Computed values

EuCo2As2 (I4/mmm) / GGA-PBE / crystallographic density Dx 8.231 g/cm^3 / nearest-neighbor distance averaged over all atoms 2.505 Å / a-axis length 4.022 Å / cell parameter along the c axis 10.47 Å / average of the 4 shortest interatomic distances from the Co site 2.335 Å [lab value: a = 3.929, c = 11.512 Å (ThCr2Si2 type, single crystal, 293 K, single-crystal X-ray diffraction)]
Cu6S5Te (P3m1) / PET-OMat-S (machine-learned potential) / elastic constant C44 12.79 GPa
caesium iodide (CsI) (Fm-3m), biaxial ε∥ = +3%, (111) plane / GGA-PBEsol / lowest q = 0 optical phonon frequency ν_opt (minus sign if imaginary) 56.30 cm^-1 / mean clamped-ion dielectric constant 2.852 / long-wavelength index of refraction (isotropic average) 1.689 / Δn (ne − no) -0.015 [lab value: CsI (Pm-3m): refractive index = 1.788 (undoped); unstrained CsI (Pm-3m): electronic permittivity = 3.09 (298 K)]
Cu4SnSiO8 (P2/m), biaxial ε∥ = -3%, (001) plane / GGA-PBE / volume per atom 10.3 A^3/atom
Pt2RuNiSi4 (Pm) / GGA-PBEsol / near-EF spin polarization -0.85 % / highest spin magnetic moment among all atomic sites 0.182 μB
hafnium(IV) sulfide (HfS2) (P21/c) / GGA-PBE / formation energy -1.48 eV atom⁻¹
Mg3Hg (P63/mmc) / GGA-PBE / volume per atom 21.3 A^3/atom [lab value: volume = 22.16 Å³/atom (diffraction)]
BAl3As4 (Amm2) / GGA-PBEsol / calculated direct gap Eg,dir 0.396 eV
Pb4Zr2Sb2O13 (Imm2), -1.2% uniaxial strain along [100] / r²SCAN (remark: doubtful) / hole eff. mass (directional harmonic avg.) 0.960 mₑ
Au3Ga3Sn2 (Pmm2) / PET-OMAD-S (machine-learned potential) / volume per atom 21.9 A^3/atom
wurtzite mercury(II) telluride, hexagonal wurtzite as starting point / GGA-PBEsol / formation energy -0.14 eV atom⁻¹ [lab value: HgTe (F-43m): formation enthalpy = -7.6 kcal/mol (298 K)]
Mg2ZnO3 (I4/mmm) / DFT-LDA / calculated direct gap Eg,dir 3.439 eV